BaCu2SnSe4 (Ama2): calculated and measured properties

Density
- lab: 5.555 g/cm³ (orthorhombic, calculated from X-ray cell)
- calculated, HSEsol: 5.63 g/cm³
- calculated, GGA-PBE: 5.287 g/cm³
- calculated, HSE: 5.39 g/cm³
- calculated, r2SCAN+rVV10: 5.56 g/cm³
- calculated, GGA-PBEsol: 5.66 g/cm³
- calculated, HSE06+D3: 5.77 g/cm³
- calculated, r²SCAN: 5.43 g/cm³

Volume
- lab: 26.37 Å³/atom (298 K, diffraction)
- calculated, r²SCAN: 26.7 Å³/atom
- calculated, GGA-PBE: 27.44 Å³/atom
- calculated, GGA-PBEsol: 25.65 Å³/atom
- calculated, MACE-MPA-0 (machine-learned potential): 27.35 Å³/atom
- calculated, HSE: 26.92 Å³/atom
- calculated, HSE06+D3: 25.15 Å³/atom
- calculated, PET-OMAD-S (machine-learned potential): 25.74 Å³/atom
- calculated, r2SCAN+rVV10: 26.11 Å³/atom
- calculated, HSEsol: 25.79 Å³/atom

Debye temperature
- lab: 219.4 K (polycrystal, calorimetric, T^3 term of low-temperature heat capacity)
- calculated, r2SCAN+rVV10: 226 K

Band gap
- lab: 1.72 eV (optical gap, roughly, at an unstated temperature)
- calculated, HSE06+D3: 1.75 eV
- calculated, HSE: 1.57 eV
- calculated, an optimally tuned hybrid with spin-orbit coupling: 1.85 eV
- calculated, r²SCAN: 0.76 eV
- calculated, HSEsol: 1.36 eV
- calculated, DD-r2SCANH with spin-orbit coupling: 1.49 eV
- calculated, GGA-PBEsol: 0.47 eV
- calculated, DD-RSH-CAM with spin-orbit coupling: 1.99 eV
- calculated, r2SCAN+rVV10: 0.78 eV
- calculated, GGA-PBE: 0.41 eV